Calculated properties

formula & space group & measured & functional & average volume per atom [A^3/atom] \\
\hline
Ba$_2$SrCaTi$_4$O$_{12}$ & I4/mmm & - & rigid-ion Morse (force field) & 12.3 \\
intermetallic Hf$_2$Ni$_2$Sn & P4/mbm & - & DFT-PBE & 17.0 \\
In$_3$GaSb$_2$P$_2$ & Amm2 & - & r²SCAN+D3(BJ) & 28.2 \\
rutile TiO2 & P42/mnm & volume 10.41 Å³/atom (diffraction) & DFT-PBE & 10.7 \\
intermetallic CrIrCoPb & F$\bar{4}$3m & - & PET-OMat-S (machine-learned potential) & 15.7 \\
SnSi$_3$O$_8$ & P2 & - & DFT (r2SCAN) & 8.6 \\
niobium diselenide & P6$_3$/mmc & volume 21.44 Å³/atom (diffraction) & r²SCAN+D3(BJ)-ATM & 22.6 \\
AsTe & P6$_3$/mmc & - & DFT-PBEsol & 24.9 \\
BaPbS$_2$O$_8$ & Pmc2$_1$ & - & DFT-PBE & 14.7 \\
K3TeF & R-3m & - & PET-MAD-S 1.6 (machine-learned potential) & 28.6 \\
GeC7 & Amm2 & - & DFT-PBE & 7.3 \\
InAlTe$_2$ (indium aluminum telluride) & P$\bar{6}$m2 & - & PET-OMat-S+D3(BJ) (machine-learned potential) & 32.6 \\
Ge$_3$SiO$_8$ & P2/m & - & DFT (r2SCAN) & 8.9 \\
w-BN & P63mc & BN (F-43m): volume 5.91 Å³/atom (diffraction) & PET-OMat-S (machine-learned potential) & 6.0 \\
Bi2O2Te & I4/mmm & - & DFT (r2SCAN) & 20.4 \\
HgAl$_2$Te$_4$ (mercury aluminum telluride) & C2 & - & DFT-PBEsol & 31.6 \\